DFT results

PBE gives AgPd2Sb2 (space group P-3m1, No. 164) (P = 2 GPa) an a-axis length of 3.255 Å, a unit-cell edge length c of 21.87 Å, a density of 9.336 g cm⁻³, a mean distance to the closest neighbouring atom of 2.761 Å and an average Pd-site bond length (12 nearest neighbors) of 3.022 Å.
PBEsol gives FePt2Ni (space group Cmmm, No. 65) ((001) in-plane biaxial strain of +1%) an a-axis length of 5.455 Å, a b-axis lattice constant of 7.248 Å, a unit-cell edge length c of 2.677 Å, a density of 15.84 g cm⁻³, a mean distance to the closest neighbouring atom of 2.633 Å and a minimum first-shell distance around Fe of 2.633 Å. Measurements on unstrained FePt2Ni (ferronickelplatinum, P4/mmm) find a density of 15.39 g/cm³.
PBEsol gives Tl4SnS4 (space group P-43m) (remark: without LO-TO splitting) a highest Γ-point phonon frequency of 322 1/cm.
LDA gives ilmenite TiFeO3 ((0001) in-plane biaxial strain of +1.2%) a DOS within ~0.2 eV of EF of 0.362 states/eV per atom, a spin polarization ratio near the Fermi energy of -100 %, a maximum local spin moment of 3.666 Bohr magnetons, an E(ε) − E(0) of 3.386 meV/atom and a ⟨σ∥⟩ (tension positive) of 4.597 GPa. Measurements on unstrained TiFeO3 (R-3) find an ordered moment of 4 μB (for Fe, approximate, neutron diffraction).
PBEsol gives K2Na3I5 (space group I4/mmm, No. 139) a mean atomic volume of 37.2 Å³/atom.
LDA gives Al3P2Sb (space group P3m1, No. 156) a density of 3.214 g cm⁻³, a mean distance to the closest neighbouring atom of 2.401 Å, an a-axis length of 4.002 Å, a unit-cell edge length c of 9.858 Å and an average Al-site bond length (4 nearest neighbors) of 2.460 Å.
MACE-MPA-0 (machine-learned potential) gives Cd2Sc2AlGaO8 (space group Pm, No. 6) an enthalpy of formation of -2.53 eV atom⁻¹.
PBE+D3(BJ) predicts that TiReS3Se (space group P3m1, No. 156) (P = 1.5 GPa) has a mean atomic volume of 17.9 Å³/atom.
rVV10 predicts that NiO8ICl (space group R3, No. 146) has an enthalpy of formation of -0.16 eV atom⁻¹.
r²SCAN gives epsilon-tantalum mononitride (space group P-62m, No. 189) a DOS within ~0.2 eV of EF of 0.086 states/eV per atom.
SevenNet-0 (machine-learned potential) predicts that Ti5Pt5Ge3Si2 (space group R3m) (+2.4% biaxial strain in the (0001) plane, other dimensions held) has an E(ε) − E(0) of 18.25 meV/atom and a ⟨σ∥⟩ (tension positive) of 6.539 GPa.
PBE+D3(BJ) gives InGaN2 (space group P-4m2, No. 115) (-1% axial strain in the [100] direction) a theoretical minimum direct band gap of 0.201 eV. When In0.5Ga0.5N (alloy, wurtzite, P63mc) is measured, the band gap is 1.75 eV (film, 295 K, optical absorption).
PBEsol gives Mg2OsH6 (space group Fm-3m) (+1.5% biaxial strain in the (111) plane) a theoretical minimum direct band gap of 3.200 eV.
PBE gives ScGa2AlN4 (space group P-42m) a mean atomic volume of 12.2 Å³/atom.
PBEsol predicts that 2H-silicon carbide (space group P6_3mc, No. 186) (starting prototype: wurtzite) has a theoretical minimum direct band gap of 3.848 eV. Experiment gives SiC (cubic, F-43m) a smallest direct gap of 6.0 eV (300 K).
MACE-MPA-0 (machine-learned potential) gives PdNiGe2 (space group P4mm, No. 99) (remark: without LO-TO splitting) a highest Γ-point phonon frequency of 212 1/cm.
PBEsol gives chromium tantalate (space group Cmmm, No. 65) (lattice parameters set to CrVO4 values) a DOS within ~0.2 eV of EF of 0.218 states/eV per atom, a spin polarization ratio near the Fermi energy of 70.62 % and a maximum local spin moment of 2.533 Bohr magnetons.
PBEsol predicts that TaCoIr (space group Imma, No. 74) has a magnetic moment per atom of 0.24 μ_B/atom.
PET-OMat-S (machine-learned potential) gives PbIrPAs (space group P3m1, No. 156) a mean atomic volume of 24.7 Å³/atom.
WC predicts that WCr3O12 (space group Pm, No. 6) has an electron band mass of 1.76 m₀.
CHGNet 0.3.0 (machine-learned potential) predicts that delta2-molybdenum mononitride ((11-20) in-plane biaxial strain of -2.25%) has an E(ε) − E(0) of 11.83 meV/atom and a ⟨σ∥⟩ (tension positive) of -6.990 GPa.
PBE+D3(BJ) predicts that CdI2-type hafnium disulphide ((0001) in-plane biaxial strain of +1.6%) has a lowest optical phonon frequency at Γ (imaginary shown as negative) of 148.2 1/cm, an average high-frequency dielectric constant of 8.608 and a directionally averaged long-wavelength refractive index of 2.934. In experiments on unstrained HfS2 (P-3m1), the electronic permittivity is 6.2 (in the basal plane, infrared reflectivity) and the refractive index is 2.49.
LDA predicts that SiGe3 (space group P3m1, No. 156) ((0001) in-plane biaxial strain of -0.75%) has an a-axis length of 3.892 Å, a unit-cell edge length c of 12.90 Å, a density of 4.827 g cm⁻³, a mean distance to the closest neighbouring atom of 2.385 Å, a minimum first-shell distance around Ge of 2.370 Å and a d_max from Ge to its first coordination shell of 2.439 Å.
PBE predicts that NbWO5 (space group I4mm, No. 107) has a mean atomic volume of 18.6 Å³/atom.